formula & space group & case & theory & remark & result & measured \\
\hline
K₄SSe & P4/mmm, tetragonal & - & DFT (r2SCAN) & - & density 2.07 g/cm³; signed distance to the hull of all other phases (positive above) 3 meV per atom; atomisation energy per atom 2.76 eV atom⁻¹ & - \\
SeTe₂Th & Cmcm, orthorhombic & - & r2SCAN+rVV10 & - & density 8.03 g/cm³; signed distance to the hull of all other phases (positive above) 119 meV per atom; atomisation energy per atom 4.76 eV atom⁻¹; D(E_F) 0.37 per eV per atom & - \\
calcium chloride & P4₂/nmc, tetragonal & - & r2SCAN+rVV10 & - & E_f -2.8 eV atom⁻¹ & CaCl2 (Pnnm): formation enthalpy = -190 kcal/mol \\
CdPd₂Sr₂ & Immm, orthorhombic & - & r2SCAN+rVV10 & - & density 6.66 g/cm³; signed distance to the hull of all other phases (positive above) -9 meV per atom; atomisation energy per atom 3.41 eV atom⁻¹; D(E_F) 0.45 per eV per atom & - \\
Ac₃InN & Pm3̄m, cubic & - & DFT (r2SCAN) & - & net magnetic moment μ 0.0 μB per atom & - \\
SrPbO2 & C2/c & - & DFT (r2SCAN) & - & atomic volume 18 Å^3/atom & - \\
Ni3CdZn2 & P4/mmm & - & DFT (r2SCAN) & - & density 9.22 g/cm³; signed distance to the hull of all other phases (positive above) 39 meV per atom; atomisation energy per atom 3.13 eV atom⁻¹; D(E_F) 0.48 per eV per atom & - \\
Ni5Be2H2 & I4/mmm & - & DFT (r2SCAN) & - & atomic volume 8 Å^3/atom & - \\
As₂BiO₈Sm & I4̄, tetragonal & - & hybrid DFT (HSE06) & 4f levels left out & calculated VBM–CBM gap 5.2 eV & - \\
Ca₄Ga₂HN₃ & P4mm, tetragonal & - & r2SCAN+rVV10 & - & spectral width of the hyperbolic region 0.91 eV; CIE 1976 a,b chroma 7; lightness in CIE L*a*b* colour space 55; red–green coordinate a* 7; b* -1; smallest principal plasma frequency ħω_p 0.22 eV & - \\
C₄Mo₃W & P6̄m2, hexagonal & - & DFT (r2SCAN) & - & net transport spin polarization along the majority-spin direction 0.0 % & - \\
silicon mononitride & Pbca, orthorhombic & Al-for-Si substitution & the study of a defect (r2SCAN, against HSE06's band edges) & - & defect formation energy (DFE) with E_F at the center of the band gap, under defect-favoring growth conditions 0.44 eV & - \\
defect chalcopyrite CdAl2S4 & I-4 & - & hybrid DFT (HSE06) & - & calculated VBM–CBM gap 4.0 eV & band gap = 3.82 eV (single crystal, 295 K, transmittance and reflectance) \\
CsNaSe & P4/nmm & - & DD-r2SCANH with spin-orbit coupling & - & calculated VBM–CBM gap 4.0 eV & - \\
CaCu₃Zn₂ & P6/mmm, hexagonal & - & r2SCAN, from the optical spectrum & - & intraband plasma energy ħω_p 7.03 eV & - \\
Zr2Sb & I4/mmm & - & DFT (r2SCAN) & - & spectral width of the hyperbolic region 0.00 eV; CIE 1976 a,b chroma 8; lightness in CIE L*a*b* colour space 75; red–green coordinate a* 2; b* 8; smallest principal plasma frequency ħω_p 2.54 eV & - \\
GeNaS₄Y & P2₁, monoclinic & - & DFT (r2SCAN) & - & m_h* along the lightest direction 0.55 m₀; largest principal effective mass of holes 8.21 m₀; hole density-of-states effective mass 2.38 m₀; energy separation to the next band at the valence band maximum 0.15 eV; smallest energy separation to the next band among states near the valence band maximum 0.03 eV; magnitude of the exchange splitting of the valence band edge 0.00 eV & - \\
Cs₂I₆Si & Fm3̄m, cubic & - & r2SCAN+rVV10 & - & density 4.78 g/cm³; signed distance to the hull of all other phases (positive above) 56 meV per atom; atomisation energy per atom 2.64 eV atom⁻¹ & - \\
CaPd2Si2 & I4/mmm & - & DFT (r2SCAN) & - & shear modulus 47 GPa; Young's modulus 123 GPa & - \\
F₄Li₂Sn & C2/m, monoclinic & - & DFT (r2SCAN) & - & E_f -2.8 eV atom⁻¹ & - \\
LiNaO₄U & Pmc2₁, orthorhombic & - & DFT (r2SCAN) & - & net magnetic moment μ 0.0 μB per atom & - \\
CdGeO₈P₂ & C2/m, monoclinic & - & G0W0@r2SCAN & - & minimum direct G0W0 band gap (r2SCAN starting point) 6.48 eV; smallest vertical gap minus band gap by single-shot GW on r2SCAN orbitals 0.39 eV & - \\
AcGeTe₆ & Cm, monoclinic & wavelength: 633, thickness: 10 & r2SCAN+D4 & - & CIE 1976 a,b chroma 7; solar absorption efficiency of a flat surface 39 %; visible light transmittance of a film 10 nm thick 51 %; spectral width of the hyperbolic region 1.02 eV; difference in %R between polarizations (λ = 633 nm) 51 points & - \\
SrIrSi3 & I4mm & - & DFT (r2SCAN) & - & net magnetic moment μ 0.0 μB per atom & - \\